Computed values

According to HSE06, ordered Ga₀.₅Al₀.₅N [Pmc2₁, #26] has a computed direct gap Eg^dir of 4.38 eV.
At the HSE06 level, Zn₂MgRb₂Si₂H₁₀ [C2/m, #12] shows a computed direct gap Eg^dir of 3.03 eV.
According to HSE06, Sc2O2S [P63/mmc] has a computed direct gap Eg^dir of 3.76 eV, a ρ of 3.80 g/cm3 and a ΔE vs. competing phases of -24 meV per atom.
According to HSE06, Sr4As2O [I4/mmm] has a computed direct gap Eg^dir of 1.90 eV and a computed SOC-corrected band gap of 1.74 eV.
According to HSE06, CdHg₂TeSeS [Cc, #9] has a computed direct gap Eg^dir of 0.44 eV and a computed SOC-corrected band gap of 0.32 eV.
According to HSE06, beta-GaSe [P6₃/mmc, #194] has a computed direct gap Eg^dir of 1.67 eV and a computed SOC-corrected band gap of 1.65 eV. When it is measured, the smallest direct gap is 1.97 eV (powder, diffuse reflectance) and the band gap is 2.0 eV.
At the HSE06 level, Mg₅Rb₅CsBr₂Cl₁₄ [Cmc2₁, #36] shows a computed direct gap Eg^dir of 6.12 eV.
At the HSE06 level, CsCu2VS4 [P2221] shows a computed direct gap Eg^dir of 2.41 eV and a computed SOC-corrected band gap of 2.02 eV.
At the HSE06 level, LaSb₃Se₆ [P2₁/m, #11] shows a computed direct gap Eg^dir of 1.28 eV.
At the HSE06 level, B20 OsSi shows a computed direct gap Eg^dir of 1.19 eV and a computed SOC-corrected band gap of 0.77 eV. Measurements on it find a band gap of 0.34 eV (cubic FeSi type, 300 K).
According to HSE06, CuTaO3 [C2/m] has a computed direct gap Eg^dir of 2.93 eV. Measurements on CuTaO3 (R-3c) find a band gap of 2.23 eV (powder, diffuse reflectance).
At the HSE06 level, AlLiSi₂As₄ [P4̄2c, #112] shows a computed direct gap Eg^dir of 1.29 eV and a computed SOC-corrected band gap of 1.02 eV.
According to HSE06, YPa3N6 [Ia-3] has a computed direct gap Eg^dir of 2.57 eV and a computed SOC-corrected band gap of 2.08 eV.
According to HSE06, Mg3ZnO4 [R-3m] has a computed direct gap Eg^dir of 5.29 eV.
According to HSE06, B₂AsP [Cmmm, #65] has a computed direct gap Eg^dir of 1.87 eV.
According to HSE06, TaAgBa₂O₅ [Cmcm, #63] has a computed direct gap Eg^dir of 3.27 eV and a computed SOC-corrected band gap of 2.76 eV.
At the HSE06 level, CsPrO2 [P63/mmc] (remark: 4f levels left out) shows a computed direct gap Eg^dir of 4.29 eV and a computed SOC-corrected band gap of 4.20 eV.
According to r2SCAN+rVV10, Ga₄Be₄SbAs₃Te₄ [P222₁, #17] has a computed direct gap Eg^dir of 1.61 eV.
According to HSE06, Rb2AgVTe4 [Fddd] has a computed direct gap Eg^dir of 1.08 eV and a computed SOC-corrected band gap of 0.97 eV.
At the HSE06 level, Y₃SiN₄H [I4/mcm, #140] shows a computed direct gap Eg^dir of 2.75 eV and a computed SOC-corrected band gap of 2.76 eV.
According to r²SCAN, GaAl2N3 [P3m1] has a computed direct gap Eg^dir of 3.46 eV. Experimentally, GaAl2N3 (alloy, P63mc) has a band gap of 4.87 eV (film, optical transmittance and reflectance).
According to r²SCAN, Zr₃HfLiNaN₆ [P3₁12, #151] has a computed direct gap Eg^dir of 1.35 eV.
At the r2SCAN+rVV10 level, GaScS₃ [R3m, #160] shows a computed direct gap Eg^dir of 1.72 eV.
According to HSE06, Al₂GaZn₄Li₃Si₁₀S₁₀ [C2/m, #12] has a computed direct gap Eg^dir of 1.17 eV.
At the HSE06 level, InLuO₃ [P6₃cm, #185] shows a computed direct gap Eg^dir of 3.56 eV.
At the HSE06 level, Zn₂CdMg₂S₅ [I4̄m2, #119] shows a computed direct gap Eg^dir of 3.39 eV and a computed SOC-corrected band gap of 3.37 eV.
At the HSE06 level, Al₂CuLi₃O₄F₂ [P6₃/mmc, #194] shows a computed direct gap Eg^dir of 4.16 eV.
According to HSE06, LuBaKH₆ [P6̄m2, #187] has a computed direct gap Eg^dir of 4.25 eV.
According to HSE06, Al13TiO7N9 [Pm] has a computed direct gap Eg^dir of 1.21 eV.
According to r2SCAN+rVV10, PNF₂ [Cmc2₁, #36] has a computed direct gap Eg^dir of 6.54 eV.
At the HSE06 level, Cu3Mg2VO6 [C2/m] shows a computed direct gap Eg^dir of 1.04 eV.
At the HSE06 level, ZnCu₂GeTeS₃ [Cm, #8] shows a computed direct gap Eg^dir of 1.22 eV, a computed SOC-corrected band gap of 1.19 eV, a ρ of 4.87 g/cm3 and a ΔE vs. competing phases of 45 meV per atom.